PET-OMat-S (machine-learned potential) predicts that tetragonal LaPdIn$_{2}$Si (space group I4mm) has a VRH shear modulus G of 37.88 GPa, an aggregate Young's modulus Y (VRH) of 97.95 GPa, a C11 of 118.7 GPa, a C12 of 50.44 GPa, a C13 of 60.32 GPa and a C33 of 132.9 GPa. MACE-MPA-0 (machine-learned potential) gives Sc4AsS3 (space group I4/mmm) a lowest q = 0 optical phonon frequency ν$_{opt}$ (minus sign if imaginary) of 101.1 cm⁻¹. LDA gives trigonal ordered Sb$_{2}$S$_{1.5}$SeTe$_{0.5}$ (space group P3m1) (uniaxially strained by +1.5% along [1-100]) a strain-induced change in total energy of 1.215 meV per atom and a tension-positive uniaxial stress of 1.041 GPa. HSE gives tetragonal ordered Nb$_{0.75}$Ta$_{0.25}$Mo (space group P4/mmm) a DOS near E$_{F}$ (about ±0.2 eV) of 0.557 states/eV per atom. GGA-PBEsol predicts that trigonal K$_{2}$BaMnV$_{2}$O$_{8}$ (space group P-3m1) (+2% equibiaxial strain in (11-20)) has a net magnetic moment μ of 0.36 μB/atom. MVS gives Pd5Si (space group P-62m) a DOS near E$_{F}$ (about ±0.2 eV) of 0.633 states/eV per atom. GGA-PBEsol gives a 2D form of CuCl$_{2}$ (uniaxial strain of +2.4% in the sheet plane, transverse to the shortest primitive vector, no Poisson relaxation) (remark: doubtful: a missing or small moment may come from starting with too little spin, or none) a DOS near E$_{F}$ (about ±0.2 eV) of 1.053 states/eV per atom. WC predicts that orthorhombic Sb$_{2}$SeO$_{6}$ (space group Ccce) (remark: doubtful) has a m$_{h}$* (harmonic average over directions) of 1.482 m₀. HSE predicts that orthorhombic ordered Ga$_{0.5}$In$_{0.5}$P$_{0.5}$As$_{0.5}$ (space group Pmm2) has an average volume per atom of 24.2 Å³/atom. GGA-PBEsol predicts that tetragonal TiPt$_{4}$Al$_{3}$ (space group P4/mmm) has a DOS near E$_{F}$ (about ±0.2 eV) of 0.459 states/eV per atom. PET-OMAD-S (machine-learned potential) gives tetragonal KMg$_{4}$PAs$_{2}$ (space group P4/mmm) (pressure: 4 GPa) an average volume per atom of 21.5 Å³/atom. rVV10 gives triclinic C$_{32}$H$_{16}$B$_{2}$Co$_{2}$O$_{8}$ (space group P-1) an average volume per atom of 11.5 Å³/atom. Measurements on it find a volume of 11.81 Å³/atom (93 K, diffraction).